r²SCAN+D3(BJ) run on InGaAl2N4 (P-42m), +6.75% shear strain between [110] and [001] (remark: without LO-TO splitting) finished: highest phonon wavenumber at q = 0 (without LO–TO splitting) = 702 1/cm
CHGNet 0.3.0 (machine-learned potential) run on MoZrLi₂O₆ (R3) (remark: without LO-TO splitting) finished: highest phonon wavenumber at q = 0 (without LO–TO splitting) = 709 1/cm
GFN1-xTB (tight binding) run on platinum disulfide (P-3m1), +2% [1-100] uniaxial strain (remark: without LO-TO splitting) finished: highest phonon wavenumber at q = 0 (without LO–TO splitting) = 451 1/cm; vs experiment: PtS2 (P-3m1): highest zone-centre phonon = 343 cm⁻¹ (film, Raman)
MACE-MPA-0 (machine-learned potential) run on InAu₃ (Pm-3m) (remark: without LO-TO splitting) finished: highest phonon wavenumber at q = 0 (without LO–TO splitting) = 121 1/cm
GGA-PBE run on ordered Cd₀.₅Zn₀.₅Te (R3m), (0001)-plane biaxial strain: -3.6%, cell clamped out of plane (remark: without LO-TO splitting) finished: highest phonon wavenumber at q = 0 (without LO–TO splitting) = 180 1/cm
PET-OMat-S (machine-learned potential) run on Zn₄Pd₂AuPt (Pmmm) (remark: without LO-TO splitting) finished: highest phonon wavenumber at q = 0 (without LO–TO splitting) = 199 1/cm
MACE-MPA-0 (machine-learned potential) run on La5AlO9 (R3) (remark: without LO-TO splitting) finished: highest phonon wavenumber at q = 0 (without LO–TO splitting) = 632 1/cm
PET-MAD-S 1.6 (machine-learned potential) run on ZnSn₂Te₃ (P-3m1) (remark: without LO-TO splitting) finished: highest phonon wavenumber at q = 0 (without LO–TO splitting) = 130 1/cm